First-principles data

Task: estimate the r2SCAN+rVV10 result for the (01-13) surface of Nb2C in P-3m1.
Answer: γ_surf 3.1 J m⁻²

Q: What does RPBE give for the (10-1) surface of Rb2Cr4O7 in P21/m?
A: The RPBE adsorption energy of H is 0.01 eV.

Task: estimate the r2SCAN+rVV10 result for the (211) surface of Zn15GeTe16 in I-43m (remark: may be polar).
Answer: γ_surf 0.5 J m⁻²

Q: What does PET-MAD corrected by r2SCAN, by classical dynamics at 300 K give for Cs11Sb3O13 in P-1 (temperature: 1200)?
A: The coefficient of linear thermal expansion (CLTE) at room temperature from MD simulations using a DFT-corrected machine-learning potential is 30.2 ×10⁻⁶ K⁻¹.

Q: What does HSE06 hybrid DFT give for MgZr4O9 in I-4?
A: The computed smallest direct band-gap energy Eg,dir is 5.63 eV.

Q: What does r2SCAN+rVV10 give for LiCdGaO3 in R-3m?
A: The magnetic moment per atom is 0.0 μ_B/atom.

Task: estimate the the study of adsorption in HSE06 (starting from r2SCAN+rVV10's structures) result for the (110) surface of AgMg3PdVO4(PO4)2 in C2/c (slab: large).
Answer: energy of adsorption of CO from the Heyd–Scuseria–Ernzerhof (HSE06) functional -0.87 eV

Task: estimate the r2SCAN meta-GGA result for BaSr2La9Cu6N12 in Amm2.
Answer: heat of formation -1.0 eV/atom

Task: estimate the HSE06 hybrid DFT result for Sr4GeO6 in R-3c.
Answer: computed bandgap energy 4.5 eV

Q: What does r2SCAN meta-GGA give for NaWO3 in R-3c?
A: The modulus of rigidity (G) is 96 GPa and the Young's modulus is 239 GPa.

Task: estimate the HSE06 hybrid DFT result for orthorhombic BaZn2As2.
Answer: computed bandgap energy 0.7 eV
Measurements on BaZn2As2 (tetragonal ThCr2Si2-type (beta), I4/mmm) find a band gap of 0.23 eV (ceramic, four-probe dc conductivity).

Q: What does HSE06 with spin-orbit coupling where it matters, averaged at 300 K, over all directions give for In3TaSe4 in I-43m?
A: The direction-averaged hole mass from HSE06 is 1.73 m_0.

Q: What does r2SCAN meta-GGA give for Cs2Rb2Ge4Ta2O15 in C2?
A: The average surface energy γ_avg of the Wulff particle is 0.37 J m⁻², the surface area fraction of the dominant form on the equilibrium crystal shape is 71 % and the flatness of the minimum-surface-energy crystal shape is 4.47.

Task: estimate the r2SCAN meta-GGA result for the (112) surface of W4BeB4 in C2/m.
Answer: γ_surf 2.5 J m⁻²

Task: estimate the r2SCAN+rVV10 result for PbNbO3F in P21/c.
Answer: magnetic moment per atom 0.0 μ_B/atom

Task: estimate the DFT (PBEsol) result for Cu3Au-type Pt3Sn.
Answer: modulus of rigidity (G) 67 GPa and Young's modulus 184 GPa

Q: What does r2SCAN meta-GGA give for V2CH2 in P-3m1?
A: The calculated density is 5.27 g/cc, the formation energy ΔEcp relative to the most competing phases is 3 meV per atom, the cohesive energy is 4.77 eV/atom and the electronic density of states at the Fermi level N(EF) is 0.52 per eV per atom.

Q: What does r2SCAN meta-GGA give for Y4GaTe3 in P2/c?
A: The calculated density is 5.81 g/cc, the formation energy ΔEcp relative to the most competing phases is -6 meV per atom, the cohesive energy is 4.68 eV/atom and the electronic density of states at the Fermi level N(EF) is 0.31 per eV per atom.

Task: estimate the r2SCAN+rVV10 result for CsAs2S3 in Pmmn.
Answer: bulk modulus 13 GPa

Q: What does derived from HSE06, and from the study of self-trapping (r2SCAN, with the carrier's self-interaction removed), with any spin-orbit correction give for Dy15AsO24 in P1 (remark: 4f levels left out)?
A: The computed band gap (including any spin-orbit correction) minus the self-trapped hole level depth is 2.40 eV.

Task: estimate the r2SCAN meta-GGA result for CsC6O3NH4 in P21/c.
Answer: magnetic moment per atom 0.0 μ_B/atom

Task: estimate the r2SCAN meta-GGA result for HfSnO3 in R-3.
Answer: calculated density 6.37 g/cc, formation energy ΔEcp relative to the most competing phases 116 meV per atom and cohesive energy 6.36 eV/atom

Q: What does HSE06 hybrid DFT give for (NH4)6K3Mg7Ru2F27 in P-3?
A: The computed smallest direct band-gap energy Eg,dir is 4.20 eV, the computed fundamental gap including spin–orbit effects is 4.06 eV, the calculated density is 3.02 g/cc and the formation energy ΔEcp relative to the most competing phases is 56 meV per atom.

Task: estimate the r2SCAN meta-GGA result for the (0001) surface of Ti4CoBe3 in R-3m.
Answer: γ_surf 2.5 J m⁻²